orthorhombic scandium aluminum nitride ScAlN2 [Pna2_1, #33] by HSE06 hybrid DFT → computed minimum direct band gap 4.33 eV
tetragonal CuPN2 [I-42d, #122] by the Bethe-Salpeter equation (on r²SCAN's bands) → Eb^BSE (lowest singlet exciton) 0.166 eV, energy of the first bright exciton relative to the lowest singlet exciton 94 meV, energy of the first non-dark singlet exciton relative to the lowest singlet 94 meV
orthorhombic Cs2P2S6 [Immm, #71] by r2SCAN meta-GGA → volumetric mass density 2.73 g/cc, formation energy ΔEcp relative to the most competing phases -69 meV/atom, E_coh per atom 3.43 eV atom⁻¹
trigonal La2AsI2 [P-3m1, #164] by rev-vdW-DF2 → formation energy per atom -1.59 eV atom⁻¹
orthorhombic lithium zinc tin sulfide Li2ZnSnS4 [Pmn2_1, #31] by r2SCAN meta-GGA → mean atomic volume 21.3 Å3/atom
orthorhombic hafnium chromium silicide HfCrSi [Pnma, #62] by DFT (PBEsol) → volumetric mass density 9.71 g/cc, formation energy ΔEcp relative to the most competing phases 24 meV/atom, N(EF) 0.59 per eV per atom
cubic actinium gallium oxide AcGaO3 [Pm-3m, #221], (210) surface by r2SCAN meta-GGA → specific surface energy 1.37 J/m²
CaGdHg2 [Fm-3m] by r2SCAN meta-GGA → formation energy per atom -0.59 eV atom⁻¹
cubic terbium indium carbide Tb6In2C [Fm-3m, #225] by isotropic Eliashberg theory in r²SCAN → Tc obtained from the isotropic Eliashberg equations with the r²SCAN functional 1.8 K
rock-salt PbSe by rev-vdW-DF2 → mean atomic volume 29.3 Å3/atom [expt.: volume 28.67 Å³/atom (298 K, diffraction)]
monoclinic barium iridium oxide Ba2Ir3O8 [C2/m, #12] by HSE06 hybrid DFT → frequency of the highest optical mode at Γ calculated with the HSE06 hybrid functional, neglecting LO–TO splitting 655 cm^-1, band strength A of the most intense infrared absorption with the HSE06 hybrid functional 2130 km/mol per formula unit, volume-normalised total infrared band strength at the HSE06 level 42.93 km/mol per Å³, strongest IR line intensity normalized to the sum of all IR intensities, calculated with HSE06 25 %, HSE06 frequency of the most intense IR mode 523 cm^-1
chalcopyrite BeSiAs2 by DD-r²SCANH with spin-orbit coupling → computed Eg 1.69 eV